compound	space group	method	volume [A^3/atom]	experiment
KBaCd3Bi4	Cmc21	r2SCAN+rVV10	31.1	-
Tb3Fe5O12	Ia-3d	r2SCAN+U	12.0	volume 12.02 Å³/atom (diffraction)
Sr$_{2}$EuGa$_{6}$	No. 191	DFT-r2SCAN	25.1	-
Cu3(OH)2F4	P21/c	DFT-r2SCAN	10.1	volume 10.08 Å³/atom (diffraction)
HoAsSe	No. 62	DFT-r2SCAN	22.0	-
potassium manganese trichloride (KMnCl$_{3}$)	No. 62	r2SCAN+U	24.7	-
Al2SnSiSe6	P1	r2SCAN+rVV10	26.8	-
La$_{2}$Cu$_{6}$Zn$_{11}$	No. 166	DFT-r2SCAN	15.5	-
Ba$_{8}$PdP	No. 187	DFT-r2SCAN	56.0	-
MnFeSiO$_{4}$	No. 36	DFT-HSE06	10.6	-
ThRhGa	No. 189	DFT-r2SCAN	20.3	-
SrPdIn$_{2}$	No. 63	DFT-PBE	25.3	-
TiSnF$_{8}$	No. 2	r2SCAN+rVV10	12.7	-
Li₂RuSbO₆	#148	DFT-r2SCAN	11.0	-
Re$_{2}$C	No. 194	DFT-r2SCAN	11.5	-
Cd$_{2}$As$_{3}$I	No. 15	DFT-PBE	28.0	volume 26.35 Å³/atom (diffraction)
lanthanum ditelluride (LaTe$_{2}$)	No. 62	DFT-PBE	32.5	LaTe2 (P4/nmm): volume 31.74 Å³/atom (diffraction)
Cu2B2S3	C2/m	DFT-PBE	14.7	-
BaSbBr	No. 62	vdW-DF3-opt2	34.7	-
calcium metagermanate (CaGeO$_{3}$)	No. 148	DFT-PBE	12.0	CaGeO3 (Pnma): volume 10.32 Å³/atom (diffraction)
RbUO$_{3}$	No. 221	r2SCAN+U	16.3	volume 16.15 Å³/atom (diffraction)
Sc$_{7}$NI$_{12}$	No. 148	r2SCAN+rVV10	30.7	-
Rb$_{2}$Ba(O$_{2}$)$_{2}$	No. 122	DFT-r2SCAN	21.5	-
Sr$_{3}$AsN	No. 62	HSEsol	25.5	-